{"formula": "Cd2SnSiAs4", "sg": "I-42m", "case": "holes in the valence band", "xc": "r2SCAN + spin-orbit coupling", "remark": "The undoped crystal's own electrons and holes change the coefficient by 10 μV/K or more up to 10¹⁹ per cm³ at 300 K, up to 10²⁰ at 600 K and up to 10²⁰ at 900 K, and the second set's often at heavier doping and lower temperature too. Those values, of which some even have their sign reversed, hang on the gap, and on giving electrons and holes the same relaxation time. r2SCAN usually makes a gap too narrow", "maximum PF/τ at 300 K [×10¹⁰ W/(m K² s)]": 16, "maximum PF/τ at 600 K [×10¹⁰ W/(m K² s)]": 46, "maximum PF/τ at 900 K [×10¹⁰ W/(m K² s)]": 70}
{"formula": "Mg2Sn2AsP3", "sg": "C2", "xc": "r2SCAN+rVV10", "F_vib including zero-point energy at 50 K [meV per atom]": 40, "F_vib including zero-point energy at 100 K [meV per atom]": 37, "F_vib including zero-point energy at 200 K [meV per atom]": 21, "F_vib including zero-point energy at 298 K [meV per atom]": -5, "F_vib including zero-point energy at 600 K [meV per atom]": -126, "F_vib including zero-point energy at 1000 K [meV per atom]": -344}
{"formula": "garnet-type Co3Al2Si3O12", "case": "absolute temperature 300 K", "xc": "r2SCAN+U", "lattice thermal conductivity [W m-1 K-1]": 2.3, "isotopically pure lattice thermal conductivity [W m-1 K-1]": 2.4, "lattice thermal conductivity at a crystallite size of 100 nm [W m-1 K-1]": 2.2, "lattice contribution to the thermal diffusivity [mm²/s]": 0.77, "ρc_v [MJ/(m³ K)]": 2.96, "Cv-weighted anharmonic phonon linewidth as % of frequency": 5.3}
{"formula": "monoclinic Cu2SiS3", "sg": "Cc", "xc": "r2SCAN + spin-orbit coupling", "undoped Seebeck coefficient at 900 K [uV/K]": -336}
{"formula": "arsenic triiodide", "sg": "R-3", "xc": "r2SCAN+rVV10", "remark": "without LO-TO splitting", "highest optical phonon frequency at Γ [cm⁻¹]": 203, "expt.": "highest zone-centre phonon 216 cm⁻¹ (solid-state vibrational spectra)"}
{"formula": "Y5Nb2O12", "sg": "C2/m", "xc": "r²SCAN", "remark": "without LO-TO splitting", "highest optical phonon frequency at Γ [cm⁻¹]": 759}
{"formula": "strontium metavanadate", "sg": "P-31m", "case": "n-type conduction", "xc": "HSE06 + spin-orbit coupling", "Seebeck coefficient S at T = 600 K and doping concentration 1e+18 cm⁻³ [uV/K]": -760, "Seebeck coefficient S at T = 600 K and doping concentration 1e+19 cm⁻³ [uV/K]": -562, "Seebeck coefficient S at T = 600 K and doping concentration 1e+20 cm⁻³ [uV/K]": -363, "Seebeck coefficient S at T = 600 K and doping concentration 1e+21 cm⁻³ [uV/K]": -167}
{"formula": "AgZrF5", "sg": "Immm", "case": "holes in the valence band", "xc": "r2SCAN + spin-orbit coupling", "Seebeck coefficient S at T = 300 K and doping concentration 1e+18 cm⁻³ [uV/K]": 758, "Seebeck coefficient S at T = 300 K and doping concentration 1e+19 cm⁻³ [uV/K]": 560, "Seebeck coefficient S at T = 300 K and doping concentration 1e+20 cm⁻³ [uV/K]": 363, "Seebeck coefficient S at T = 300 K and doping concentration 1e+21 cm⁻³ [uV/K]": 172}